Calculations on V_N× in Si₂N₂O (disilicon dinitride oxide) (Cmc2₁, #36) (cell size N_atoms = 30) with HSE06@PBE yield a theoretical widest gap in the density of states around E_F of 2.179 eV, a theoretical E_gap (HOMO-LUMO) of 1.671 eV, a net spin magnetization integrated over the cell of 1 Bohr magnetons and a highest spin moment of any atom of 0.177 Bohr magnetons.
Calculations on a slab model of the (10-10) surface of Fe₂Ni (≈10-Å-thick layer, film plane {211} in the underlying cubic frame, outermost Fe exchanged for Ru) with PBE yield a WF of 4.62 eV.
With LDA, we obtain for a neutral Cu interstitial in SnSi4C5 (P3m1) (30-atom cell) a theoretical widest gap in the density of states around E_F of 0.570 eV and a theoretical E_gap (HOMO-LUMO) of 0.000 eV.
With LDA, we obtain for a sheet of Sc2Te3 (R-3m) (1 layer) a valence band maximum below the vacuum level of 5.42 eV.
With PBE, we obtain for the (100) facet of Ca₃GaAl₂Sb (Imm2, #44) (10.8 Å thin film) a surface energy of 0.72 J/m2.
With HSE06@PBE, we obtain for the (010) facet of GaNbO₄ (gallium niobate) (Cmmm, #65) (6.7 Å thin film) a theoretical VBM–CBM gap of 4.84 eV.
Calculations on hcp zinc (P6₃/mmc, #194) with PBE yield a cell volume per atom of 15.4 Å3/atom. Experimentally, it has a volume of 15.21 Å³/atom (diffraction).
With PBEsol, we obtain for V_B× (site 2 of 2) in ordered TiTa₀.₅Nb₀.₅B₄ (Pmmm, #47) (cell size N_atoms = 24) a mean density of states in a window of roughly ±0.4 eV centred on E_F of 0.174 states/eV per atom.
Calculations on the (10-11) facet of Ni₃S₂ (trinickel disulfide) (R32, #155) (12.2 Å thin film) with PBE yield a mean density of states in a window of roughly ±0.2 eV centred on E_F of 0.540 states/eV per atom.
Calculations on the (110) surface of Nb (Im-3m) (18.7 Å film) with r2SCAN (remark: doubtful: it includes the strain energy of another functional's geometry) yield a surface energy of 2.21 J/m2. As measured, Nb (Im-3m) has a mean surface energy of 2.1 J/m² (high temperature, printed temperature unit doubtful).
Calculations on the (10-10) facet of hcp scandium (P6₃/mmc, #194) (11.4 Å thin film) with PBEsol yield a mean density of states in a window of roughly ±0.2 eV centred on E_F of 1.895 states/eV per atom.
With PBE, we obtain for CsCl-type CoTi (remark: doubtful) a mean density of states in a window of roughly ±0.4 eV centred on E_F of 1.326 states/eV per atom and a spin polarization near the Fermi level of 28.51 %.
With BLYP, we obtain for KCoO₂ (Cmme, #67) a highest spin moment of any atom of 2.512 Bohr magnetons.
With r2SCAN, we obtain for SnGeSi6O16 (Fmmm) a m_h* (harmonic average over directions) of 1.354 m₀.
Calculations on Bi₂SbAsSeTe₅ (Pm, #6) with LDA (remark: doubtful: it includes the strain energy of another functional's geometry) yield a formation enthalpy of -0.16 eV per atom.
Calculations on Sn substituting for Ga in GaS (R-3m) (1 in 14) with PBE+D3(BJ) yield an a of 3.656 Å, a lattice parameter c of 23.19 Å, an average nearest-neighbor distance at the 4-coordinate dopant site of 2.631 Å and a relative change in mean atomic volume of 2.469 %.
With PBEsol, we obtain for Ga₂AlP₂As (Cm, #8) (remark: without LO-TO splitting) a highest phonon wavenumber at q = 0 (without LO–TO splitting) of 430 1/cm.
With PBE, we obtain for marcasite-type ruthenium diphosphide (Pnnm, #58) an a of 5.137 Å, a length of lattice vector b of 5.919 Å and a lattice parameter c of 2.898 Å. In the lab, it shows a = 5.117, b = 5.891, c = 2.871 Å (diffraction, on the paper's own axes).
With PET-MAD-S 1.6 (machine-learned potential), we obtain for the (010) surface of TaNb5P6 (Imm2) (15.1 Å film) a surface energy of 2.70 J/m2.
Calculations on Br_Se (site 2 of 2) in WSSe (P-6m2, #187) (site fraction 1/16) with r2SCAN+D3(BJ) yield an energy of substitution of 1.30 eV.
Calculations on ordered Al₀.₅In₀.₅N (R-3m, #166) with HSE06 yield a theoretical smallest direct gap of 3.760 eV. Measurements on Al0.5In0.5N (alloy, wurtzite, P63mc) find an optical gap of 2.56 eV (film, sputtered on sapphire, degenerate n-type 10^20-10^21 cm-3, Burstein-Moss shifted).
With PW91, we obtain for the (001) facet of Zr₂N (P4₂/mnm, #136) (8.2 Å thin film) a mean density of states in a window of roughly ±0.2 eV centred on E_F of 0.877 states/eV per atom.
With LAK, we obtain for the (100) facet of PbCaO₂ (Pmma, #51) (9.8 Å thin film) a theoretical VBM–CBM gap of 1.75 eV.
With HSE06@PBE, we obtain for a freestanding sheet of ordered W₀.₅Mo₀.₅Se₂ (Pmmn, #59) (1-layer) a theoretical smallest direct gap of 2.061 eV. When bulk W0.5Mo0.5Se2 (alloy, P63/mmc) is measured, the smallest direct gap is 1.56 eV (optical absorption at room temperature).